Computed values

Calculations on Br2Cl3F3 in No. 8 with PBE+D3(BJ) yield a V/N of 23.3 A^3/atom.

With BLYP, we obtain for HfTiMo2 in P2/m a V/N of 17.8 A^3/atom.

With SevenNet-0 (machine-learned potential), we obtain for ordered Ta0.5Nb0.5Co3 in No. 187 (+1.2% [1-100] uniaxial strain) a V/N of 12.1 A^3/atom.

With PET-OMat-S (machine-learned potential), we obtain for AuCuIn2Sn4 in P-3m1 (-0.8% biaxial strain in the (10-10) plane) a V/N of 26.3 A^3/atom.

With PBEsol, we obtain for RuCo6 in Cmcm a V/N of 11.4 A^3/atom.

Calculations on Sn2CSiO8 in No. 5 (under biaxial strain of +2% in the (100) plane) with PET-OMat-S (machine-learned potential) yield a V/N of 14.5 A^3/atom.

Calculations on Al2PdAu in Fm-3m with LDA yield a V/N of 14.6 A^3/atom.

Calculations on ordered Cd0.625Hg0.375S0.5Se0.5 in No. 160 with PET-OMat-S (machine-learned potential) yield a V/N of 28.3 A^3/atom.

With PBE+D3, we obtain for rock-salt calcium selenide a V/N of 26.1 A^3/atom.

With MACE-MPA-0 (machine-learned potential), we obtain for Mn3Hg2O5 in No. 139 a V/N of 15.5 A^3/atom.

With SCAN, we obtain for L12 Ir3Zr in No. 221 a V/N of 15.0 A^3/atom. Experimentally, it has a volume of 15.29 Å³/atom (diffraction).

Calculations on NiCrSe2 in No. 164 (P = 7.5 GPa) with r2SCAN yield a V/N of 15.8 A^3/atom.

With SevenNet-l3i5 (machine-learned potential), we obtain for ordered BaTi0.5Zr0.5O3 in No. 225 a V/N of 14.2 A^3/atom.

Calculations on ordered Ga0.5Al1.5O3 in No. 146 (+2% [0001] uniaxial strain) with PET-MAD-S 1.6 (machine-learned potential) yield a V/N of 8.9 A^3/atom.

With PBE+D3(BJ), we obtain for tungsten sulfoselenide in No. 8 a V/N of 18.7 A^3/atom.

Calculations on niobium arsenide in No. 109 with SevenNet-0 (machine-learned potential) yield a V/N of 18.0 A^3/atom. In the lab, NbAs (I41md) shows a volume of 17.39 Å³/atom (diffraction).

Calculations on TaScC2 in No. 227 with PBEsol yield a V/N of 11.4 A^3/atom.

With SevenNet-0 (machine-learned potential), we obtain for BiHg2I in No. 156 a V/N of 35.7 A^3/atom.

Calculations on WTaSe4 in No. 187 (+1.5% [11-20] uniaxial strain) with PBE+D3(BJ) yield a V/N of 20.6 A^3/atom.

Calculations on Bi2Te3 in R-3m (+0.5% biaxial strain in the (0001) plane) with PBE+D3(BJ) yield a V/N of 33.6 A^3/atom. As measured, unstrained Bi2Te3 (R-3m) has a volume of 33.87 Å³/atom (diffraction).

With PET-OMAD-S (machine-learned potential), we obtain for TiNbBa2O6 in No. 123 (under biaxial strain of +2% in the (110) plane) a V/N of 13.5 A^3/atom.

Calculations on MnFeCoNi in Pmm2 (+1.6% biaxial strain in the (001) plane) with PET-OMat-S (machine-learned potential) yield a V/N of 11.0 A^3/atom.

With PET-OMat-S (machine-learned potential), we obtain for VAuTe2 in No. 164 (remark: not the ground state) a V/N of 23.7 A^3/atom.

With GFN1-xTB (tight binding), we obtain for W3S5Se in No. 8 (under biaxial strain of +3% in the (001) plane) a V/N of 18.0 A^3/atom.